Simulation summary

With DFT-PBEsol, we obtain for MgHfFe2Si2H2 (P4mm, #99) a mass density of 6.84 g/cm3, a signed distance to the hull of all other phases (positive above) of 172 meV/atom and a N(EF) of 0.54 per eV per atom.
Calculations on NiTiSiO5 (C2/m) with r2SCAN+U yield an enthalpy of formation of -2.7 eV atom⁻¹.
Calculations on NiGa (P6/mmm) with DFT-r2SCAN yield a volume per atom of 14 A^3/atom. In experiments on NiGa (Pm-3m), the volume is 12.09 Å³/atom (diffraction).
With DFT-r2SCAN, we obtain for Fe3CoN (P4/mmm) a calculated Eg of 0.0 eV.
With r2SCAN+rVV10, we obtain for Li2BeGeO4 (I-4, #82) a volume per atom of 9 A^3/atom.
With PBEsol+DMFT at 600 K with a fixed double counting, we obtain for Ti2Fe2Ir2GaGe (P-4m2, #115) (double counting: fixed, bands: pbesol, kelvin: 600) a magnetic-ion PDOS normalized to the total DOS at the poorer DMFT gap edge (0 when the gap is absent or determined by a wide band) of 0.00 %.
With DFT-r2SCAN, we obtain for Sr2CaH6 (Pnma, #62) a net magnetization of 0.0 μB/atom.
Calculations on Fe8O9(OH)6 (Pm, #6) with r2SCAN+U+rVV10 yield a shear modulus G of 65 GPa and an E of 168 GPa.
With r2SCAN+rVV10, we obtain for the (101) surface of Fr2Nd2MgCdPo6 (P21/m) a surface energy σ of 0.3 J/m2.
Calculations on Ba6Ni3Sc2IrO18 (R-3m, #166) with r2SCAN+U yield a bulk modulus K of 135 GPa.
Calculations on TiV (Pm-3m, #221) with DFT-PBEsol yield a volume per atom of 15 A^3/atom.
With DFT-r2SCAN, we obtain for Cu2GaGe (R-3m) a net magnetization of 0.0 μB/atom.
With DFT-r2SCAN, we obtain for Mn2Hf3MoN3 (P4/nmm) an enthalpy of formation of -1.3 eV atom⁻¹.
With DFT-r2SCAN, we obtain for ScIn5O4 (P-3m1) a volume per atom of 18 A^3/atom.
With r2SCAN+rVV10, we obtain for ScIn3Se6 (C2/m, #12) a net magnetization of 0.0 μB/atom.
With r2SCAN+U, we obtain for NiAl2O5 (Pnnm) a mass density of 3.41 g/cm3 and a signed distance to the hull of all other phases (positive above) of 179 meV/atom.